## In₃AlAs₄ (P3m1), (112̄0) slab, 10.5 Å film
DFT-LDA results
electron affinity: 4.27 eV

## IrAlF6 (R-3), (10-10) surface, 4.3 Å film
r2SCAN+rVV10 results
surface energy: 0.97 J/m²

## CsAsF4 (C2), (100) surface, 7.6 Å film
hybrid DFT (HSE06) results
mean distance to the nearest neighbour: 2.012 Å
distance between the film's outermost nuclei: 6.009 Å
shortest distance between two atoms: 1.747 Å

## LiScTiRuO6 (P21)
hybrid DFT (HSE06) results
calculated band gap: 1.53 eV

## LaPd₈In₂ (P1̄)
N12 results
remark: doubtful: it includes the strain energy of another functional's geometry
formation energy: -0.56 eV per atom

## VPd6Cu5 (C2/m), Ag substituting for Cu (site 3 of 3), 1 in 15
r2SCAN+SOC results
density of states within about 0.4 eV of the Fermi level: 0.574 states/eV per atom

## Pb₆S₂SeTe₃ (C2/m), (010) slab, 19.7 Å film
r2SCAN+rVV10 results
electron affinity: 4.01 eV

## MnAu₅In (P4/mmm)
DFT-LDA results
density of states within about 0.4 eV of the Fermi level: 0.451 states/eV per atom
spin polarisation near the Fermi level: -27.69 %
largest spin moment on one atom: 3.933 μB

## magnesium metasilicate post-perovskite (Cmcm), Hf replacing Mg (Hf(Mg)), 1 in 12
r2SCAN+D3(BJ) results
substitution energy: 4.24 eV

## MgYRh (P31m), Hf replacing Y (Hf(Y)), 1 in 9
r2SCAN+D3(BJ)-ATM+SOC results
remark: doubtful: it includes the strain energy of another functional's geometry
substitution energy: 0.58 eV

## La₄SnSb₂ (I4̄2d), Ga replacing Sn (Ga(Sn)), 1 in 4
DFT (r2SCAN) results
density of states within about 0.4 eV of the Fermi level: 0.850 states/eV per atom

## cubic boron arsenide
optB88-vdW results
volume: 14.0 Å³ per atom
measured: volume = 13.63 Å³/atom (diffraction)

## KCrSeTe (R3m), (112̄0) slab, 3.9 Å film
DFT (PBEsol) results
work function: 3.72 eV

## CoNi₄Cu (P4/mmm), (101) slab, 4.8 Å film
hybrid DFT (HSE06) results
remark: doubtful
work function: 4.13 eV

## Sr₃Al₂Sn₄ (C2/m), (010) slab, 4.5 Å film
DFT (PBEsol) results
work function: 3.64 eV

## Ta3VW2 (P4/mmm)
PET-OMat-S (machine-learned potential) results
lowest optical phonon at the zone centre (negative if imaginary): 62.62 cm⁻¹

## TaVPt₄Ni₂ (C222)
DFT (r2SCAN) results
volume: 14.1 Å³ per atom

## CaTiO3 (R-3), neutral Ca-on-Ti antisite, 40-atom cell
hybrid DFT (HSE06) results
calculated widest gap near the Fermi level: 2.815 eV
calculated gap between filled and empty levels: 2.353 eV
net spin moment of the cell: 2 μB
largest spin moment on one atom: 0.536 μB
measured: undoped CaTiO3 (perovskite, Pnma): band gap = 3.49 eV (commercial sample)

## W₄Ag (I4/m)
r2SCAN+rVV10 results
density of states within about 0.4 eV of the Fermi level: 0.730 states/eV per atom

## Mg₄Zn₂S₄TeSe (Cm)
DFT-LDA results
remark: doubtful: it includes the strain energy of another functional's geometry
energy of mixing from Mg2ZnS2Se and Mg2ZnS2Te in the Cmc21 structure: 4.379 meV/atom

## WMo (Fd3̄m)
DFT (r2SCAN) results
volume: 15.8 Å³ per atom

## ThCr2Si2-type ErFe₂Ge₂
hybrid DFT (HSE06) results
magnetic moment: 1.07 μB per atom

## TaFePt₁₄ (P4/mmm), neutral C in an interstitial position (Cᵢ), 32-atom cell
DFT (PBEsol) results
largest shift of a host atom: 0.085 Å

## Sc₃Cu₄Si₂ (P6̄2m), (101̄0) slab, 16.4 Å film
DFT (PBEsol) results
density of states within about 0.2 eV of the Fermi level: 0.587 states/eV per atom